First-principles data

According to MACE-MPA-0 (machine-learned potential), Ti₂CO (space group P4/mmm) has a volume of 9.9 Å3/atom.
According to LDA, Al3N2P (space group Imm2) (-0.8% biaxial strain in the (001) plane) has a volume of 12.7 Å3/atom.
At the PBEsol level, InAl4Sb4P (space group Cm) shows a volume of 28.0 Å3/atom.
According to PBEsol, In₂Ga₅Sb₇ (indium gallium antimonide) (space group R3m) has a volume of 30.3 Å3/atom.
According to HSE06, In₃Ga₄P₄As₃ (space group R3m) has a volume of 23.7 Å3/atom.
According to mBEEF, NaScAs₂O₇ (space group C2) has a volume of 13.3 Å3/atom.
According to PET-OMat-S (machine-learned potential), Al₂B₂N₂SbAs (space group Cm) has a volume of 13.7 Å3/atom.
At the PET-MAD-S 1.6+D3(BJ) (machine-learned potential) level, KAg₂RhF₆ (potassium silver rhodium fluoride) (space group R-3) shows a volume of 15.2 Å3/atom.
At the r2SCAN level, FeSi-type RuSi (-3% biaxial strain in the (111) plane) shows a volume of 12.5 Å3/atom.
According to HSE06, orthorhombic RuB₂ (-1% biaxial strain in the (100) plane) has a volume of 8.7 Å3/atom. Experiment gives unstrained RuB2 (Pmmn) a volume of 8.97 Å³/atom (diffraction).
According to LDA, CdGaSbTe (space group R3m) (+1.5% biaxial strain in the (0001) plane) has a volume of 30.8 Å3/atom.
At the PET-OMat-S (machine-learned potential) level, YGaAl₂N₄ (yttrium gallium aluminum nitride) (space group Pmm2) shows a volume of 12.6 Å3/atom.
According to vdW-DF3-opt2, ordered Mo₀.₅W₀.₅Te₂ (space group Pmm2) has a volume of 28.0 Å3/atom.
At the PBEsol level, La₂TlO₄F (space group C2/m) shows a volume of 14.5 Å3/atom.
According to PBEsol, LuCuGe (lutetium copper germanide) (space group P6₃mc) has a volume of 17.2 Å3/atom.
At the r2SCAN level, Zr2TiCu (space group P4/mmm) (+2% biaxial strain in the (100) plane) shows a volume of 19.2 Å3/atom.